r²SCAN+rVV10 gives LiBaPaTe3 in P21/m a cell volume per atom of 33.3 A^3/atom. DFT-r2SCAN gives Ga5Ag in Cmmm a cell volume per atom of 17.6 A^3/atom. r²SCAN+rVV10 predicts that ZrGa2Br4Cl2 in C2/m has a cell volume per atom of 30.1 A^3/atom. r²SCAN+rVV10 gives NpTlRbSe3 in P21/m a cell volume per atom of 31.9 A^3/atom. r²SCAN+U gives Mn4ZnCu3O12 in Im-3 a cell volume per atom of 9.2 A^3/atom. DFT-r2SCAN predicts that Ga2Sr6N in Fm-3m has a cell volume per atom of 32.8 A^3/atom. DFT-r2SCAN predicts that WRh2Pt2 in C2/m has a cell volume per atom of 14.6 A^3/atom. DFT-r2SCAN predicts that Zn8Mg in I4/mmm has a cell volume per atom of 14.9 A^3/atom. DFT-r2SCAN gives Co12PrB6 in R-3m a cell volume per atom of 9.9 A^3/atom. DFT-r2SCAN gives Zn2AuMn in F-43m a cell volume per atom of 15.0 A^3/atom. DFT-r2SCAN gives VAgF6 in P42/mcm a cell volume per atom of 13.1 A^3/atom. r²SCAN+rVV10 gives TaMn2Se6 in C2/m a cell volume per atom of 21.9 A^3/atom. DFT-r2SCAN gives Pt4Pd5Fe2 in P2/m a cell volume per atom of 14.9 A^3/atom. DFT-r2SCAN predicts that Bi2PtMg8 in C2/m has a cell volume per atom of 24.4 A^3/atom. DFT-r2SCAN predicts that Tm5Co4Ge10 in P4/mbm has a cell volume per atom of 17.2 A^3/atom. r²SCAN+rVV10 gives BiHoBr6 in C2 a cell volume per atom of 34.6 A^3/atom. r²SCAN+rVV10 gives C10H17NO in P-1 a cell volume per atom of 7.7 A^3/atom. DFT-r2SCAN gives Hf7CaO15 in P1 a cell volume per atom of 11.7 A^3/atom. r²SCAN+rVV10 gives USc3Rb3Se8 in R-3m a cell volume per atom of 29.4 A^3/atom. DFT-r2SCAN gives SnCu2BaS4 in C2 a cell volume per atom of 24.2 A^3/atom. r²SCAN+rVV10 gives C17H10BrNO3 in P-1 a cell volume per atom of 10.2 A^3/atom. DFT-r2SCAN predicts that BaZn2Si2 in I4/mmm has a cell volume per atom of 20.4 A^3/atom. When SiO2 (P3221) is measured, the volume is 12.55 Å³/atom (diffraction). DFT-r2SCAN gives CDO-type zeolite SiO2 in Cmcm a cell volume per atom of 18.4 A^3/atom. DFT-r2SCAN gives Au5Ag6Sb in C2/m a cell volume per atom of 18.0 A^3/atom.